compound; symmetry; system; theory; remark; volume [Å³ per atom]; lab value
AuInO; P4/mmm; -; SevenNet-l3i5 (machine-learned potential); doubtful: it relaxed to a cell whose proportions differ from the given one's by over 8%; 17.0; -
Sn₅C₇Si₄; P3m1; -; DFT (LDA); -; 14.2; -
VO₂(B); C2/m; -; DFT-PBE; -; 11.5; volume 11.42 Å³/atom (diffraction)
GeBiGaS₄; I4̄m2; -; DFT-PBEsol; -; 21.4; -
MoHfO₅; Pmn2₁; at 4 GPa; PET-OMAD-S (machine-learned potential); -; 13.7; -
cubic TiBaO₃; -; under biaxial strain of -1% in the (111) plane; rigid-ion Morse (force field); -; 12.6; unstrained TiBaO3 (Pm-3m): volume 12.87 Å³/atom (diffraction)
Sr2SnTiO6; Fm-3m; +2.4% uniaxial strain along [110]; PET-OMAD-S+D3(BJ) (machine-learned potential); -; 12.5; -
GaIn₂ScO₆; R3; under biaxial strain of -0.75% in the (0001) plane; DFT-PBEsol; -; 11.6; -
YN; P63/mmc; started as wurtzite; PET-OMAD-S (machine-learned potential); -; 16.7; YN (Fm-3m): volume 14.50 Å³/atom (diffraction)
Fe₄Ba₂S₃Se₃; Amm2; -; SevenNet-l3i5 (machine-learned potential); -; 21.5; -
Zr₂SrBaO₆; Amm2; under biaxial strain of -1.5% in the (100) plane; MACE-MPA-0 (machine-learned potential); -; 14.8; -
TiCa₃CAs₂; P6̄m2; at 1 GPa; SevenNet-l3i5 (machine-learned potential); not the ground state; 22.5; -
Zn₆MnV; P4/mmm; under biaxial strain of -0.8% in the (001) plane; DFT (LDA); -; 12.4; -
NbAlPb₂O₆; Pmm2; under biaxial strain of +1.5% in the (001) plane; DFT (LDA); -; 12.1; -
t-Se; -; at 4 GPa; DFT (LDA); -; 21.4; Se (P3221) at ambient pressure: volume 27.10 Å³/atom (diffraction)
AgPtMo₂; Pmm2; +2% axial strain in the [001] direction; DFT-PBE; -; 16.0; -
ZnMg₂O₃; C2/m; C2/m ordering, 44% unlike pairs; DFT-r2SCAN; -; 9.4; -
CoWSi; Amm2; +0.8% axial strain in the [010] direction; DFT-PBE; -; 12.4; -
TiMoHf₂O₈; Pmm2; -; SevenNet-l3i5 (machine-learned potential); -; 11.0; -
2H-CuAlO2; P63/mmc; -; SevenNet-l3i5+D3(BJ) (machine-learned potential); -; 10.0; volume 9.99 Å³/atom (diffraction)
Pd₂Ru₃Ge₂Si₃; Cmmm; at 3 GPa; DFT-r2SCAN; -; 13.3; -
CsCl-type LaZn; Pm-3m; -; DFT-PBE; -; 26.7; volume 26.37 Å³/atom (diffraction)
In₃PdNi₂; Cmmm; under biaxial strain of +3% in the (001) plane; WC; -; 18.9; -
NiPt₃Si₄; Pm; -; DFT-PBEsol; -; 14.1; -
CsCl-type LaCd; Pm3̄m; -; rev-vdW-DF2; -; 29.6; volume 29.89 Å³/atom (diffraction)
rock-salt InAs; -; -; DFT-PBE; -; 23.8; InAs (F-43m): volume 27.79 Å³/atom (diffraction)
FeMoCa₂Si₂; P4̄m2; at 1.5 GPa; SevenNet-0 (machine-learned potential); -; 19.4; -
Ti₂SrBaO₆; Pmm2; -; DFT-PBE; -; 12.8; -
Hf3ZrO8; I-42m; +1% uniaxial strain along [001]; MACE-MPA-0 (machine-learned potential); -; 11.5; -
Mn₂SeTe; P6̄m2; -; DFT-PBE; -; 21.3; -
NiTiSi₄; R3̄m; -; DFT-PBEsol; -; 14.4; -
NbTa₄C₅; I4/mmm; -; PET-OMat-S (machine-learned potential); -; 11.3; -